First-principles data

When ZrCoBi in F-43m (+3% biaxial strain in the (110) plane) is calculated with DFT-r2SCAN, the reciprocal of the direction-averaged inverse hole effective mass is 0.358 m0, the strain energy is 23.48 meV/atom and the direction-averaged in-plane stress σ$_{ip}$ (positive for tension) is 6.087 GPa.

When rhombohedral Ti$_{4}$VAl$_{2}$B$_{3}$ in R$\bar{3}$m, rhombohedral is calculated with DFT-PBE, the net spin moment is 0.00 Bohr magnetons per atom.

We ran DFT-PBE on CsCl-type RuGa and found that its volume is 13.9 Å^3/atom. When it is measured, the volume is 13.64 Å³/atom (diffraction).

We ran PBEsol+D3(BJ) on montroydite (HgO) (remark: doubtful) and found that its electron band mass is 1.31 m0.

We ran DFT-PBEsol on trigonal CsSbP$_{2}$O$_{8}$ in P$\bar{3}$, trigonal and found that its reciprocal of the direction-averaged inverse hole effective mass is 2.318 m0.

We ran PBE+D3(BJ) on trigonal InGa$_{7}$Se$_{7}$S in P3m1, trigonal (ε_[11$\bar{2}$0] = +1%, uniaxial) and found that its volume is 25.0 Å^3/atom.

When cubic FePd in Pm$\bar{3}$m, cubic is calculated with WC (remark: not the ground state), the calculated bandgap is 0.00 eV.

When a sheet of Hf2TiS3Se3 is calculated with DFT-HSE06, the calculated bandgap is 1.05 eV.

When SrAl2HfO6 in P4/mmm is calculated with PET-OMAD-S (machine-learned potential), the volume is 9.9 Å^3/atom.

When hexagonal ordered WS$_{1.5}$Se$_{0.5}$ in P$\bar{6}$m2, hexagonal (P$\bar{6}$m2 chemical order, 20% hetero-pairs) is calculated with GFN1-xTB (tight binding), the total-energy difference E − E(ordered P3m1) is 3.633 meV/atom.

We ran DFT-PBE on trigonal Zr$_{3}$Mo$_{2}$AlN$_{6}$ in P3m1, trigonal and found that its near-Fermi-level density of states (DOS, window half-width ≈ 0.4 eV) is 0.356 states/eV per atom.

When trigonal CuCdVF$_{6}$ in P$\bar{3}$1c, trigonal is calculated with PBE+U, the unit-cell parameter a is 5.444 Å and the unit-cell edge length c is 9.728 Å.

When monoclinic BiSbSe$_{3}$ in P2/m, monoclinic is calculated with PW91 (remark: doubtful: it includes the strain energy of another functional's geometry), the ΔE relative to the R3m ordered structure (33% unlike pairs) is -2.764 meV/atom.

When rhombohedral PbSc$_{2}$B$_{2}$S$_{7}$ in R32, rhombohedral is calculated with DFT-r2SCAN, the density ρ is 2.516 g/cm^3, the avg. NN distance r$_{NN}$ is 2.039 Å, the unit-cell parameter a is 6.236 Å, the unit-cell edge length c is 31.93 Å and the average first-shell bond length around the S site is 1.944 Å.

When orthorhombic WVC$_{2}$ in Pmm2, orthorhombic (-1.5% equibiaxial strain in (100)) is calculated with DFT-r2SCAN, the near-Fermi-level density of states (DOS, window half-width ≈ 0.2 eV) is 0.688 states/eV per atom, the Fermi velocity averaged over the Fermi surface is 3.190 10⁵ m/s, the strain energy is 10.32 meV/atom and the direction-averaged in-plane stress σ$_{ip}$ (positive for tension) is -11.31 GPa.

We ran EAM (force field) on Fe9PtPd2 in P4/mmm (+1% biaxial strain in the (001) plane, other dimensions held) and found that its strain energy is 2.313 meV/atom and its direction-averaged in-plane stress σ$_{ip}$ (positive for tension) is 2.921 GPa.

When monoclinic PdCo in C2/m, monoclinic is calculated with DFT-PBE, the volume is 13.3 Å^3/atom.

We ran DFT-r2SCAN on trigonal Ti$_{2}$Ta$_{3}$Nb$_{3}$C$_{4}$ in P3m1, trigonal (ε_[0001] = -1%, uniaxial) and found that its unit-cell parameter a is 3.109 Å, its unit-cell edge length c is 19.57 Å, its density ρ is 9.784 g/cm^3, its avg. NN distance r$_{NN}$ is 2.176 Å, its minimum distance from C to its nearest neighbors is 2.155 Å and its distance from carbon to the furthest atom in its first coordination sphere is 2.192 Å.

When Pb7SnS4Se4 in Cmmm is calculated with DFT-r2SCAN, the formation energy from the elements is -0.65 eV atom⁻¹.

When hexagonal TaWSe$_{2}$Te$_{2}$ in P$\bar{6}$m2, hexagonal (-0.75% equibiaxial strain in (0001)) is calculated with PBE+D3(BJ), the volume is 22.3 Å^3/atom.

When cubic In$_{2}$Cu in Fm$\bar{3}$m, cubic is calculated with DFT-PBE, the bulk modulus is 60 GPa.

We ran DFT-r2SCAN on tetragonal ordered NaCl$_{0.75}$Br$_{0.25}$ in I4/mmm, tetragonal (+0.75% equibiaxial strain in (100)) and found that its calculated bandgap is 5.45 eV.

We ran DFT-PBEsol on cubic Li$_{3}$Ga in Fm$\bar{3}$m, cubic and found that its elastic tensor component C$_{44}$ is 32.89 GPa and its isotropic Poisson ratio (VRH) is 0.240.

We ran HSE06@PBE on TaNbSe5 in Cm (-3% uniaxial strain along [001]) and found that its calculated bandgap is 0.99 eV.

When rhombohedral LiAsF$_{6}$ in R$\bar{3}$, rhombohedral is calculated with DFT-PBE, the calculated E$_{g}$ (direct) is 5.096 eV.

When zinc-blende InAs (+3% equibiaxial strain in (110)) is calculated with r2SCAN+D4, the volume is 29.4 Å^3/atom. When unstrained InAs (F-43m) is measured, the volume is 27.79 Å³/atom (diffraction).

When Rb3VSi2O7 in Cmcm is calculated with DFT-r2SCAN, the maximum local spin moment is 1.920 μB.

When cubic Pr$_{3}$GaC in Pm$\bar{3}$m, cubic is calculated with PBE+D4+U, the near-Fermi-level density of states (DOS, window half-width ≈ 0.2 eV) is 0.614 states/eV per atom, the spin polarization ratio near the Fermi energy is 3.52 % and the maximum local spin moment is 1.946 μB.

When wurtzite AlN in P6$_{3}$mc, hexagonal (+2.4% shear deformation between [0001] and [11$\bar{2}$0]) is calculated with GW (G0W0 from PBE), the calculated E$_{g}$ (direct) is 5.841 eV. When unstrained AlN (2H, P63mc) is measured, the band gap is 6.2 eV (direct).

We ran PBEsol+SOC on hexagonal TiMoGe$_{2}$ in P$\bar{6}$m2, hexagonal (+2.4% equibiaxial strain in (0001)) and found that its calculated bandgap is 0.00 eV.

We ran GW (G0W0 from PBE) on alpha-CsCl (-0.5% equibiaxial strain in (111)) and found that its calculated E$_{g}$ (direct) is 7.810 eV. In experiments on unstrained CsCl (CsCl type, Pm-3m), the band gap is 8.3 eV (mostly low-temperature values).

We ran SevenNet-0 (machine-learned potential) on Hf2Ti2NbN5 in R3m and found that its volume is 10.8 Å^3/atom.